Simulation summary

Experiment gives Rb2SrP2O7 (C2/c) a volume of 16.19 Å³/atom (diffraction). Calculations on Rb₂SrP₂O₇ (C2/c) with DFT (r2SCAN) yield a volume per atom of 16.2 Å3/atom. With r²SCAN+D4, we obtain for GaNbOCl5 (P-1) a signed distance to the hull of all other phases (positive above) of 47 meV atom⁻¹. Calculations on RbOsReO₈ (I4̄) with DFT (r2SCAN) yield an electronic part of the relative permittivity (εel) of 2.35, a frequency of the lowest-lying optic mode at the zone centre of 31 cm⁻¹ and a highest Γ-point phonon frequency including LO–TO splitting of 1023 cm⁻¹. With hybrid DFT (HSE06), we obtain for KGaF₃ (P3̄1m) a theoretical smallest valence-to-conduction band separation at the same k-point of 6.37 eV. With DFT (r2SCAN), we obtain for Ba₃WO₅I₂ (Imm2) a net spin moment of 0.00 μ_B/atom. As measured, RuO2 (P42/mnm) has a volume of 10.46 Å³/atom (diffraction). Calculations on modified-fluorite RuO₂ with DFT (r2SCAN) yield a volume per atom of 9.5 Å3/atom. With DFT (r2SCAN), we obtain for Pd2AgBi (Fm-3m) a volume per atom of 18.2 Å3/atom. Calculations on CaZnSi2 (Cmcm) with r²SCAN+rVV10 yield a net spin moment of 0.00 μ_B/atom. With DFT (r2SCAN), we obtain for NaMg₄(AsO₄)₃ (I4̄2d) a static dielectric constant ε0 of 7.6. Calculations on ThMg₃C (Cmcm) (wavelength: 532, thickness: 10) with DFT (PBEsol) yield a CIE b* of 1, a C* of 2, a solar absorptivity of a planar surface of 32 %, a visible light transmission (VLT) at 10 nm film thickness of 23 %, a photon-energy span of the hyperbolic band of 0.00 eV and a difference in reflectivity between polarization directions at a wavelength of 532 nm of 12 points. With DFT (r2SCAN), we obtain for Mg₆AuSb₂ (P6₃/mcm) a volume per atom of 23.4 Å3/atom. With PBEsol, for one domain at 0 K, we obtain for LiGa₂VN₄ (I4̄2m) an abs(d33) of 0.0 pC/N. Calculations on PdTa2S6 (C2/m) with r²SCAN+rVV10 yield an area-normalized exfoliation energy of 22.2 meV Å⁻². Calculations on MoO₃ (P31m) with DFT (r2SCAN) yield a net spin moment of 0.00 μ_B/atom. Experiment gives Ho2Ti2O7 (Fd-3m) a density of 6940 kg/m³. With DFT (r2SCAN), we obtain for Ho2Ti2O7 (Fd-3m) a mass density of 7.03 g/cm3. Calculations on Li₅Au₅Zn₆Al₄ (I4) with DFT (r2SCAN) yield a mass density of 8.63 g/cm3, a signed distance to the hull of all other phases (positive above) of 2 meV atom⁻¹, an atomization energy per atom of 2.83 eV atom⁻¹ and a D(EF) of 0.20 per eV per atom.